DFT results

## Cd₇STe₆ (space group R3m, No. 160), -0.5% biaxial strain in the (0001) plane
PET-OMAD-S (machine-learned potential) results
strain-induced change in total energy: 0.391 meV per atom
mean in-plane stress σ∥ (positive = tensile): -0.370 GPa

## L12 Fe₃Pt, +3% uniaxial strain along [110]
optB88-vdW results
Fermi velocity averaged over the Fermi surface: 3.043 10⁵ m/s
spin polarisation in the vicinity of the Fermi level: -58.04 %
highest spin moment of any atom: 2.730 μ_B
experiment: unstrained Fe3Pt (ordered fcc, Pm-3m): ordered moment = 2.7 μB (for Fe)

## Ga2SeS (space group P2/m), +1% uniaxial strain along [010]
GGA-PBEsol results
V/N: 21.1 Å3/atom

## TiCo2CuAlGa (space group Pmm2), Pmm2 order with 0% unlike pairs
r²SCAN results
ρ: 7.297 g/cm3
⟨dNN⟩: 2.476 Å
a-axis lattice constant: 2.898 Å
length of lattice vector b: 4.099 Å
unit-cell parameter c: 12.49 Å

## GaAl₂N₂As (space group P3m1, No. 156), +0.75% biaxial strain in the (10-10) plane
r²SCAN results
unit-cell parameter c: 17.07 Å
ρ: 4.472 g/cm3
⟨dNN⟩: 2.014 Å
smallest first-neighbour distance of nitrogen: 1.904 Å
maximum distance from N to its first-shell neighbors: 2.007 Å
lattice strain Δd/d0 of the (101̄0) planes: -0.637 %

## Zn4Sn3SiP8 (space group C2), +2.4% biaxial strain in the (001) plane, other dimensions held
PET-MAD-S 1.6 (machine-learned potential) results
strain-induced change in total energy: 12.94 meV per atom
mean in-plane stress σ∥ (positive = tensile): 3.767 GPa

## CsKMoBr₆ (space group F4̄3m, No. 216)
r²SCAN results
total magnetic moment per atom: 0.22 μB/atom

## Ir₃Zn₂ (space group R3̄m, No. 166)
GGA-PBEsol results
DOS near EF (about ±0.2 eV): 0.634 states/eV per atom

## HfTa2SnSe8 (space group P2/m)
rev-vdW-DF2 results
DOS near EF (about ±0.4 eV): 0.264 states/eV per atom

## Sr₂MnZnO₂SeS (space group P3m1, No. 156)
r²SCAN results
total magnetic moment per atom: 0.62 μB/atom

## ordered BaNi₂In₁.₅Ga₀.₅ (space group P4̄m2, No. 115)
DFT-LDA results
remark: doubtful
DOS near EF (about ±0.2 eV): 0.802 states/eV per atom

## Al4N2AsP (space group P3m1), at 10 GPa
r²SCAN results
V/N: 13.6 Å3/atom

## RbKNaBi (space group P6₃mc, No. 186)
GGA-PBEsol results
lowest zone-center optical phonon frequency (negative if imaginary): 29.64 cm-1
reflectivity at 589 nm: 36.86 %
real part of the complex refractive index at 589 nm: 2.387
extinction coefficient at 589 nm: 1.911
real part of the complex refractive index at 193 nm: 0.865
extinction coefficient at 193 nm: 0.850

## TaCo₂Al (space group Fm3̄m, No. 225), +2% biaxial strain in the (110) plane, other dimensions held
GGA-PBEsol results
DOS near EF (about ±0.2 eV): 0.411 states/eV per atom
Fermi velocity averaged over the Fermi surface: 2.926 10⁵ m/s
spin polarisation in the vicinity of the Fermi level: 23.94 %
highest spin moment of any atom: 1.003 μ_B
E_MAE (easy axis > 0): -0.023 meV per atom
uniaxial magnetocrystalline anisotropy constant Ku (positive for easy axis): -0.275 MJ/m³
experiment: unstrained TaCo2Al (Fm-3m): ordered moment = 0.75 μB (for Co)

## AgSbTe2 (space group Cmmm), on the lattice of AuSbTe2
GGA-PBEsol results
⟨dNN⟩: 2.909 Å
⟨d⟩ from the Ag site to its 6 NNs: 2.914 Å

## ordered Ba₀.₅Ca₀.₅Ta₀.₅Nb₀.₅O₃ (space group F4̄3m, No. 216), +2% uniaxial strain along [001]
HSE results
DOS near EF (about ±0.2 eV): 0.226 states/eV per atom
strain-induced change in total energy: 4.886 meV per atom
axial stress under uniaxial loading (tensile positive): 5.710 GPa